First-principles data

[r2SCAN+D4] eulytite-type bismuth orthogermanate: a-axis lattice constant = 10.491 Å [experiment: a = 10.513 Å (X-ray diffraction)]
[PBE+D3] Eu3Sb4S9 in Pnma: E_f = -1.1 eV per atom
[r2SCAN+rVV10] 9R-BaRuO3 in R-3m: total magnetic moment per atom = 0.1 μB/atom [experiment: BaRuO3 (3C cubic perovskite, Pm-3m): saturation moment per atom 0.16 μB]
[optB86b-vdW] joegoldsteinite (manganese thiochromite): m_spin(Mn) = 3.81 μB, m_spin(Cr) = 2.52 μB [experiment: ordered moment 4.7 μB (for Mn, at 4.2 K, by neutron diffraction), ordered moment 3 μB (powder, for Cr, 4.2 K, neutron diffraction)]
[B3LYP] AgTaO3 in R3c: atomic volume = 13 Å3/atom [experiment: volume 12.10 Å³/atom (diffraction)]
[r2SCAN+D4] skutterudite CeRu4P12 (remark: in its own antiferromagnetic order): total magnetic moment per atom = 0.0 μB/atom
[r2SCAN0] Cs2MgSn3Se8 in P2_12_12_1: calculated min. direct gap = 3.33 eV [experiment: band gap 1.92 eV (orthorhombic)]
[BLYP] B1 silver monobromide: calculated energy gap = 0.8 eV [experiment: band gap 2.5 eV (powder, UV-vis diffuse reflectance)]